HfRuGe (Pnma) was studied in HSE06, where its density of states within about 0.4 eV of the Fermi level equals 0.176 states/eV per atom.

MnNi2As (P4/mmm) (-2.4% biaxial strain in the (001) plane, other dimensions held) was studied in PBEsol, where its density of states within about 0.4 eV of the Fermi level equals 0.594 states/eV per atom, its largest spin moment on one atom equals 2.670 μB, its energy relative to the unstrained cell equals 17.31 meV/atom and its mean in-plane stress, positive in tension equals -10.52 GPa.

AgCuPdSe4 (Imma, No. 74) was studied in WC, where its density of states within about 0.4 eV of the Fermi level equals 0.578 states/eV per atom.

AlB2Mn2 MAB phase (spins 120° spiral) was studied in PBEsol, where its density of states within about 0.4 eV of the Fermi level equals 0.630 states/eV per atom, its largest spin moment on one atom equals 0.000 μB and its energy relative to the parallel start equals 4.408 meV per Mn atom. As measured, AlB2Mn2 (Cmmm) has an ordered moment of 0.71 μB (for Mn, at 1.6 K, by neutron diffraction).

Within LDA, CoN5Zr4 (I4/m, No. 87) (no spin) is found to have a density of states within about 0.4 eV of the Fermi level of 0.622 states/eV per atom.

GaNi9Sc2 (P4/mmm, No. 123) was studied in LDA, where its density of states within about 0.4 eV of the Fermi level equals 1.031 states/eV per atom, its spin polarisation near the Fermi level equals -13.97 % and its largest spin moment on one atom equals 0.235 μB.

MoNb2S8Ti (Imm2, No. 44) (at 1 GPa) was studied in TM, where its density of states within about 0.4 eV of the Fermi level equals 0.637 states/eV per atom.

Within PBEsol, FeMnSi2Y (F222, No. 22) (at 3 GPa) is found to have a density of states within about 0.4 eV of the Fermi level of 0.744 states/eV per atom, a spin polarisation near the Fermi level of -35.30 % and a largest spin moment on one atom of 1.786 μB.

Mn2Pu (P63/mmc, No. 194) was studied in PBEsol (remark: doubtful: the run may have ended in a false, metastable or unconverged electronic or spin state), where its density of states within about 0.4 eV of the Fermi level equals 2.870 states/eV per atom, its spin polarisation near the Fermi level equals -2.42 % and its largest spin moment on one atom equals 0.373 μB.

Within OFR2, C3Si2Sn7 (P3m1, No. 156) is found to have a density of states within about 0.4 eV of the Fermi level of 0.381 states/eV per atom.

MoIr3 (Cmcm) (on the lattice of MnIr3) was studied in HSE06, where its density of states within about 0.4 eV of the Fermi level equals 0.420 states/eV per atom.

SSe7Sn3V (P3m1, No. 156) was studied in r²SCAN+D3(BJ), where its density of states within about 0.4 eV of the Fermi level equals 0.237 states/eV per atom, its spin polarisation near the Fermi level equals 70.20 % and its largest spin moment on one atom equals 1.588 μB.

Ni2Se3Te (Pm, No. 6) was studied in rev-vdW-DF2, where its density of states within about 0.4 eV of the Fermi level equals 0.524 states/eV per atom.

Within r²SCAN+rVV10+SOC, Ge4IrNi4PdSi2 (I4mm, No. 107) (+1.6% biaxial strain in the (100) plane) is found to have a density of states within about 0.4 eV of the Fermi level of 0.462 states/eV per atom.

Within PBEsol+U, AuCu3-type Tl3Y (Pm-3m, No. 221) is found to have a density of states within about 0.4 eV of the Fermi level of 0.514 states/eV per atom.

Within PBEsol, Co3PtNi2 (I41/amd) (+1.2% biaxial strain in the (001) plane) is found to have a density of states within about 0.4 eV of the Fermi level of 1.179 states/eV per atom, a spin polarisation near the Fermi level of -62.10 %, a largest spin moment on one atom of 1.734 μB, an energy relative to the unstrained cell of 2.612 meV/atom and a mean in-plane stress, positive in tension of 3.154 GPa.